According to DFT-PBEsol, Ni₆ZnPb intermetallic [P6̄m2, #187] has an E_f of 0.02 eV atom⁻¹.
At the DFT (r2SCAN) level, NbW₂Pt₂Al₄ intermetallic [C222, #21] (remark: doubtful: the average over energy may be far from the value at the Fermi level itself, and can even change the other way) shows a mean density of states in a window of roughly ±0.2 eV centred on E_F of 0.642 states/eV per atom.
At the PET-OMat-S (machine-learned potential) level, Hg₄PbZnS₂Se₄ [Cm, #8] shows an E_f of -0.29 eV atom⁻¹.
At the PET-OMat-S (machine-learned potential) level, V₂MnAl intermetallic [P4₂/mmc, #131] shows an E_f of -0.19 eV atom⁻¹.
According to BLYP, CaRhCoP2 [I-4m2] (+1.5% biaxial strain in the (100) plane, other dimensions held) has a net spin moment of 0.15 μB per atom.
At the DFT (r2SCAN) level, the zirconium oxide Zr₃O [P6₃22, #182] (-1.5% (112̄0) biaxial strain) shows a c of 5.119 Å, a mass per unit volume of 6.800 g/cc, an average distance from each atom to its closest neighbor of 2.250 Å, a minimum first-shell coordination distance d_min of Zr of 2.249 Å, a maximum distance from Zr to its first-shell neighbors of 2.288 Å and a strain along the (112̄0) plane normal of 1.411 %. As measured, Zr3O (P6322) has a = 5.617, c = 5.185 Å (powder, doped, neutron diffraction).
At the DFT (r2SCAN) level, the lanthanum nickel oxide LaNi₇O₁₂ [Im3̄, #204] (in the unit cell of LuNi₇O₁₂) shows a mean density of states in a window of roughly ±0.4 eV centred on E_F of 0.274 states/eV per atom, a spin polarisation of the electronic states near the Fermi level of 7.50 % and a largest local spin magnetic moment μ_spin of 0.952 Bohr magnetons.
According to DFT (r2SCAN), the lanthanum antimonide LaSb [P4/mmm, #123] has an E_f of -1.21 eV atom⁻¹. In experiments on LaSb (NaCl type, Fm-3m), the formation enthalpy is -70.8 kcal/mol, or -1.54 eV/atom.
According to SevenNet-0 (machine-learned potential), Hf4BO3 [Pm-3m] (remark: without LO-TO splitting) has a highest phonon wavenumber at q = 0 (without LO–TO splitting) of 621 1/cm.
According to vdW-DF2, NbAg₂ intermetallic [Immm, #71] has an E_f of 0.34 eV atom⁻¹.
According to optPBE-vdW, Pd₃Co₇ intermetallic [C2/m, #12] has a mean density of states in a window of roughly ±0.2 eV centred on E_F of 1.038 states/eV per atom, a spin polarisation of the electronic states near the Fermi level of -73.51 % and a largest local spin magnetic moment μ_spin of 1.751 Bohr magnetons.
At the DFT-PBEsol level, wurtzite MgSe [P6₃mc, #186] (uniaxial [112̄0] strain of -2.25%) shows a CBM effective mass of 0.19 m_e.
According to SevenNet-0 (machine-learned potential), In₂C₃P₆ [Cmmm, #65] (remark: doubtful: it relaxed to a cell whose proportions differ from the given one's by over 8%) has a lowest Γ-point phonon frequency excluding acoustic modes (imaginary reported as negative) of -63.55 1/cm.
At the PET-OMat-S (machine-learned potential) level, SrCu2SiS4 [P-421m] shows a cell volume per atom of 21.3 Å^3/atom.
According to DFT (LDA), the yttrium indium platinum oxide YInPt₂O₇ [Imma, #74] has a theoretical lowest direct band-gap energy E_dir of 1.904 eV.
At the HSE06+D3(BJ) level, the zirconium tantalum tin sulfide ZrTaSn₂S₈ [P2/m, #10] (+2.4% biaxial strain parallel to (100), zero out-of-plane strain) shows a mean density of states in a window of roughly ±0.4 eV centred on E_F of 0.133 states/eV per atom.
According to DFT-PBEsol, ScNiPd₃In intermetallic [R3m, #160] has an E_f of -0.54 eV atom⁻¹.
At the DFT (r2SCAN) level, Sc₃Cu₄ intermetallic [I4/mmm, #139] (+0.8% (001) biaxial strain) shows a mean density of states in a window of roughly ±0.2 eV centred on E_F of 0.499 states/eV per atom, a spin polarisation of the electronic states near the Fermi level of 28.40 %, a largest local spin magnetic moment μ_spin of 0.330 Bohr magnetons, an E_strain of 0.731 meV per atom and a mean in-plane stress (negative in compression) of 0.948 GPa.
According to r2SCAN+rVV10+SOC, the magnesium mercury zinc telluride MgHg₂ZnTe₄ [P4̄m2, #115] (uniaxial [001] strain of -0.5%) has a theoretical lowest direct band-gap energy E_dir of 0.481 eV.
At the PBEsol+DMFT level, the indium manganese hafnium sulfide In₂MnHf₂S₆ [C2/m, #12] shows a long-time d-shell moment in the paramagnet (maximum over sites) of 4.674 Bohr magnetons and a largest instantaneous d-shell moment m_inst of 4.710 Bohr magnetons.
According to DFT (r2SCAN), ordered Sn₀.₇₅Ge₀.₂₅Te [P2/c, #13] (uniaxial [001] strain of -3%) has an E_strain of 5.233 meV per atom and a longitudinal stress in uniaxial tension (+) or compression (−) of -1.627 GPa.
According to rSCAN, the tantalum niobium molybdenum carbide Ta₃Nb₂MoC₆ [P3m1, #156] has a mean density of states in a window of roughly ±0.4 eV centred on E_F of 0.381 states/eV per atom.
At the PET-OMAD-S (machine-learned potential) level, the copper scandium fluoride CuScF₄ [P4̄3m, #215] (at 4 GPa) shows a cell volume per atom of 14.6 Å^3/atom.
According to SCAN, NbCo₂Al intermetallic [Fm3̄m, #225] (in the unit cell of NbIr₂Al) has a mean density of states in a window of roughly ±0.2 eV centred on E_F of 0.454 states/eV per atom, an average Fermi velocity of 3.376 10⁵ m/s, a spin polarisation of the electronic states near the Fermi level of -23.07 % and a largest local spin magnetic moment μ_spin of 1.433 Bohr magnetons. Experimentally, unstrained NbCo2Al (Fm-3m) has an ordered moment of 0.67 μB (for Co).